First-principles data

SOGGA predicts that the Mg<sub>2</sub>HgZn<sub>2</sub>Te<sub>5</sub>(100) surface [Imm2] (4.4 Å thick) has a calculated band gap of 2.22 eV.
HSE gives the Ca<sub>6</sub>Pd<sub>2</sub>Ge(10-10) surface [P-62m] (6.7 Å thick) a calculated band gap of 0.00 eV.
HSE06+D3(BJ) predicts that a freestanding sheet of Ta<sub>2</sub>Mo<sub>3</sub>S<sub>5</sub>Se<sub>5</sub> [Cm] (1-layer) has a calculated band gap of 0.00 eV.
HSE predicts that the MnIr<sub>3</sub>(111) surface [Pm-3m] (6.5 Å thick) has a calculated band gap of 0.00 eV.
r2SCAN+D3(BJ)+SOC predicts that a freestanding sheet of InBiS [C2/m] (5-layer-thick film) has a calculated band gap of 0.41 eV.
HSE gives HfTiNbPd [P4mm] a calculated band gap of 0.00 eV.
HSE gives Sc<sub>5</sub>ZrRu<sub>6</sub> [Immm] a calculated band gap of 0.00 eV.
PBEsol+DMFT gives a freestanding sheet of PdTeO<sub>3</sub> [P2<sub>1</sub>/m] (1-layer) a calculated band gap of 1.35 eV.
HSE06+D3(BJ) predicts that HfS6SnTi [No. 146] has a calculated band gap of 1.03 eV.
HSE12s predicts that the KAsSeO<sub>6</sub>(11-20) surface [P312] (9.7 Å thick) has a calculated band gap of 4.60 eV.
WC predicts that CaGe<sub>2</sub>O<sub>5</sub> [P-1] has a calculated band gap of 2.66 eV.
Experimentally, bulk Fe3Al (Fm-3m) has a band gap of 0 eV (metallic, no gap). HISS predicts that the (100) surface of Fe3Al [I4/mmm] (6.0 Å film) has a calculated band gap of 0.00 eV.
r²SCAN predicts that the HfTiMoPd(110) surface [P4mm] (4.6 Å thick) has a calculated band gap of 0.00 eV.
HSE gives the (110) surface of YSc2Al [P4mm] (9.4 Å film) a calculated band gap of 0.00 eV.
In experiments on MgTa2O6 (P42/mnm), the optical gap is 4.28 eV (at an unstated temperature, from the absorption edge in transmission, on a single crystal). r²SCAN gives MgTa<sub>2</sub>O<sub>6</sub> [C2/m] a calculated band gap of 4.92 eV.
r²SCAN gives the (100) surface of Rh2Si [Pnma] (8.0 Å film) a calculated band gap of 0.00 eV.
r²SCAN gives the MgScIr<sub>2</sub>Ga<sub>2</sub>(11-20) surface [P-3m1] (8.7 Å thick) a calculated band gap of 0.00 eV.
HSE predicts that the Mg<sub>3</sub>RhPt<sub>2</sub>In<sub>3</sub>(10-10) surface [P-62m] (20.0 Å thick) has a calculated band gap of 0.00 eV.
HISS gives the Hf<sub>2</sub>TiMoN<sub>2</sub>(010) surface [Amm2] (7.5 Å thick) a calculated band gap of 0.00 eV.
vdW-DF-C09 predicts that scheelite SrWO<sub>4</sub> has a calculated band gap of 4.51 eV.
HISS predicts that the (11-20) surface of YSeF [P63/mmc] (9.9 Å film) has a calculated band gap of 3.56 eV.
r2SCAN-L gives Mg<sub>4</sub>ZnSTe<sub>2</sub>Se<sub>2</sub> [P1] a calculated band gap of 2.58 eV.
HSE predicts that La<sub>4</sub>H<sub>11</sub>F [Cm] has a calculated band gap of 1.77 eV.
Experimentally, bulk GeO2 (rutile, P42/mnm) has a band gap of 4.68 eV (10 K, optical absorption). DFT-LDA gives the GeO<sub>2</sub>(100) surface [Pnma] (9.7 Å thick) a calculated band gap of 2.66 eV.